formula	symmetry	system	functional	cell volume per atom [Å3/atom]	measured
monoclinic Li2Ba2HfSe5	C2/m	-	hybrid DFT (HSE06)	26	-
Al2GeO5	Pnnm	-	hybrid DFT (HSE06)	11	-
orthorhombic (As3S4)(AsF6)	Pbcm	-	r2SCAN+rVV10	19	volume = 19.96 Å³/atom (diffraction)
TlCuTe	P4/nmm	-	r2SCAN+rVV10	26	-
KGd(CO3)2	Pmc21	-	DFT (r2SCAN)	13	-
cubic ReGa26As27	F-43m	-	DFT (r2SCAN)	23	-
tetragonal Cu2IrGa	P4/mmm	-	DFT (r2SCAN)	13	-
triclinic Ca16CoSi7O32	P1	-	DFT (r2SCAN)	12	-
monoclinic Rb2CO3 (rubidium carbonate)	P21/c	-	DFT (r2SCAN)	18	volume = 17.97 Å³/atom (diffraction)
Ho4OsGe	Pnma	-	r2SCAN+rVV10	24	-
Nb2BS MAX phase	-	-	DFT (r2SCAN)	14	-
InGaAsP	Pmm2	-	r2SCAN+rVV10	24	-
hexagonal BaIr3Ge2	P6/mmm	-	DFT (r2SCAN)	18	-
hexagonal MgTi35	P-6m2	NSP calculation	DFT (r2SCAN)	17	-
CdNi8Co3(PO4)8	P1	-	r2SCAN+U	11	-
rhombohedral Hf16Mo16C31	R3m	NSP calculation	DFT (r2SCAN)	12	-
orthorhombic Y3Ni6Si5	Immm	-	DFT (r2SCAN)	15	-
LaBi3S6	P21/m	-	r2SCAN+rVV10	26	-
tetragonal Hg4Te3Se	P-4m2	-	r2SCAN+rVV10	33	-
Ti6CN	P-31c	-	DFT (r2SCAN)	14	-
hexagonal Fe3GaAl2	P63/mmc	-	DFT (r2SCAN)	13	-
cubic NiRh2S4	Fd-3m	-	r2SCAN+rVV10	16	-
tetragonal Ca5Ni2Sb	I4/mcm	-	DFT (PBEsol)	26	-
rhombohedral Mg8CrIr7F48	R-3	-	DFT (r2SCAN)	12	-
tetragonal AgIn2AsSe2	I-4m2	-	r2SCAN+rVV10	28	-
orthorhombic CsOsO3N (cesium osmiamate)	Pnma	-	DFT (r2SCAN)	21	volume = 20.53 Å³/atom (diffraction)
SrMg2V2O8	I41cd	-	DFT (r2SCAN)	12	-
hexagonal Y6Ni2Cu	P-62m	-	r2SCAN+rVV10	24	-
moncheite (platinum ditelluride)	-	-	r2SCAN+rVV10	25	volume = 24.43 Å³/atom (diffraction)
Tl2HgCl8	C2/m	-	r2SCAN+rVV10	27	-
trigonal Hf2IrN2	P-3m1	-	DFT (r2SCAN)	15	-
monoclinic Cu2TiSe3	C2/m	-	DFT (r2SCAN)	20	-